crystal & space group & case & observed & functional & remark & theoretical Eg [eV] \\
\hline
Ni2Mn & C2/m, monoclinic & - & - & BLYP & not the ground state & 0.00 \\
Hf2VS3Te3 & P3m1 & - & - & rVV10+SOC & - & 0.00 \\
AuSr2O2Br & R-3m, rhombohedral & constrained to the Sr2AgO2Br lattice & - & HSE06 & - & 4.02 \\
stannite ZnCu2SiTe4 & - & under uniaxial strain of -0.75% in the [110] direction & unstrained ZnCu2SiTe4 (tetragonal, I-42m): band gap 1.47 eV & HSE06 & - & 1.07 \\
FeAs2 & Pnnm & at 2 GPa & FeAs2 (Pnnm) at ambient pressure: band gap 0.22 eV & LDA & - & 0.22 \\
RbBrF2 & P63/mmc & - & - & AM05 & - & 2.64 \\
HgCd3MgS5 & R3m, rhombohedral & - & - & PBEsol & - & 0.66 \\
GaIr2Ti & P4/mmm, tetragonal & - & - & r²SCAN & - & 0.00 \\